Computed values

rocksalt InN (Fm-3m), Si_{N}, Si doping level: 25% by r2SCAN => cell length a 5.281 Å, doped-site bond distance d_avg, averaged over the 6 nearest neighbours 2.697 Å, atomic volume change ΔΩ/Ω_0 45.12 %
SrAgSF (P4/nmm), Bi substituting for Sr, 1 in 8 by PBEsol => cell length a 4.029 Å, cell parameter along the c axis 8.983 Å, doped-site bond distance d_avg, averaged over the 4 nearest neighbours 2.672 Å, atomic volume change ΔΩ/Ω_0 0.287 %
ordered Ga0.2Al0.8As (Imm2), Ge_{As} (next to 3 Al and 1 Ga), Ge doping level: 10% by LDA => cell length a 4.002 Å, b lattice parameter 20.04 Å, cell parameter along the c axis 5.611 Å, doped-site bond distance d_avg, averaged over the 4 nearest neighbours 2.428 Å, atomic volume change ΔΩ/Ω_0 0.347 %
fcc Co, Ni_{Co}, Ni doping level: 12.5% by PBE => cell length a 3.514 Å, doped-site bond distance d_avg, averaged over the 12 nearest neighbours 2.485 Å, atomic volume change ΔΩ/Ω_0 -0.033 %
W3Mo5N8 (P3m1) by r2SCAN => cell length a 2.850 Å, cell parameter along the c axis 22.97 Å
O'3-NaNiO2 (C2/m) by PBE => cell length a 5.468 Å, b lattice parameter 2.863 Å, cell parameter along the c axis 5.616 Å; vs observed: a = 5.321, b = 2.844, c = 5.582 Å (powder diffraction, on the paper's own axes)
ordered Cs0.75Rb0.25F (Pm-3m) by PBEsol => cell length a 5.884 Å
galena (PbS) (Fm-3m) by PBE => cell length a 6.015 Å; vs observed: a = 5.93 Å (powder X-ray diffraction)
ordered Mg0.2Hg0.8S (I-4m2) by PBEsol => cell length a 4.147 Å, cell parameter along the c axis 28.92 Å
TaNb5N6 (Cm), Bi substituting for Nb (site 1 of 5), 1 in 15 by r2SCAN => cell length a 12.40 Å, b lattice parameter 2.991 Å, cell parameter along the c axis 7.659 Å, doped-site bond distance d_avg, averaged over the 6 nearest neighbours 2.418 Å, atomic volume change ΔΩ/Ω_0 2.568 %
In2BAs3 (P3m1), Ge substituting for B, under +3% of biaxial strain in the (0001) plane (on the ordered crystal's own axes), 1 in 4 by PBE => cell length a 4.190 Å
Fe2BiLaO6 (R3), Pb_{Fe} (site 2 of 2), substitution level 1/6 by r2SCAN => cell length a 5.668 Å, cell parameter along the c axis 13.98 Å, doped-site bond distance d_avg, averaged over the 6 nearest neighbours 2.265 Å, atomic volume change ΔΩ/Ω_0 6.158 %